ErIn2PmTe4 [R-3m] by DFT (r2SCAN) → volume per atom 34 Å3/atom
tin dichloride difluoride [P2/c] by rev-vdW-DF2 → volume per atom 23 Å3/atom
LiAlSi2O6 [C2/c] by DFT (r2SCAN) → volume per atom 10 Å3/atom; vs measured: volume 9.73 Å³/atom (297 K, diffraction)
InO8Ta2Tb [P2] by DFT (r2SCAN) → volume per atom 12 Å3/atom
Na2CrAs [Cmcm] by r2SCAN+rVV10 → volume per atom 22 Å3/atom
BaGeTe2 [R-3m] by DFT (r2SCAN) → volume per atom 35 Å3/atom
BiF5Rb2 [P4/mmm] by DFT (r2SCAN) → volume per atom 24 Å3/atom
Be5Sb2Br4 [P31m] by r2SCAN+rVV10 → volume per atom 23 Å3/atom
AlCoTh [P-62m] by DFT (r2SCAN) → volume per atom 19 Å3/atom
lithium hexafluoroaluminate [C2/m] by DFT (r2SCAN) → volume per atom 10 Å3/atom
TiMoB4 [Pmmm] by DFT (r2SCAN) → volume per atom 9 Å3/atom
AlB2LiO5 [C2/c] by DFT (r2SCAN) → volume per atom 11 Å3/atom
WP [I41md] by DFT (PBEsol) → volume per atom 14 Å3/atom; vs measured: WP (Pnma): volume 14.39 Å³/atom (diffraction)
InK2Te4Tl [I-42m] by r2SCAN+rVV10 → volume per atom 34 Å3/atom
BrCl4Cs [I4/mcm] by r2SCAN+rVV10 → volume per atom 35 Å3/atom
orthorhombic silicon disulfide by vdW-DF-cx → volume per atom 24 Å3/atom; vs measured: volume 24.96 Å³/atom (diffraction)